DFT results

Within HSE06, ZnRhMg [Amm2, orthorhombic] (+3% equibiaxial strain in (100)) is found to have a V/N of 15.3 Å³ per atom. PbSi4C5 [Imm2] was studied in GFN1-xTB (tight binding), where its V/N equals 12.2 Å³ per atom. CdMgRb2F6 [Fm-3m, cubic] (+1.5% equibiaxial strain in (001)) was studied in PBEsol, where its V/N equals 15.4 Å³ per atom. MoRu2Ni [P-6m2] was studied in HSEsol, where its V/N equals 13.0 Å³ per atom. ordered MgSe0.2Te0.8 [I-4m2, tetragonal] was studied in SCAN, where its V/N equals 31.9 Å³ per atom. ScSb3Se6 [R3m] was studied in r2SCAN+D3(BJ), where its V/N equals 26.3 Å³ per atom. Within LDA, MoSi [Pm-3m] is found to have a V/N of 13.5 Å³ per atom. Within r2SCAN, NiAs-type magnesium selenide [P63/mmc, hexagonal] is found to have a V/N of 20.5 Å³ per atom. Within HSE06, In2AlPd9 [Immm, orthorhombic] (+0.8% equibiaxial strain in (001)) is found to have a V/N of 15.6 Å³ per atom. Within SevenNet-l3i5 (machine-learned potential), PtRu4Ti [F-43m, cubic] is found to have a V/N of 15.3 Å³ per atom. Within r2SCAN, GaBAs2 [P3m1] is found to have a V/N of 18.1 Å³ per atom. Within PBEsol, alpha-tellurium dioxide [P41212, tetragonal] (-1.2% [100] uniaxial strain) is found to have a V/N of 14.5 Å³ per atom. In experiments on unstrained TeO2 (P41212), the volume is 14.66 Å³/atom (diffraction).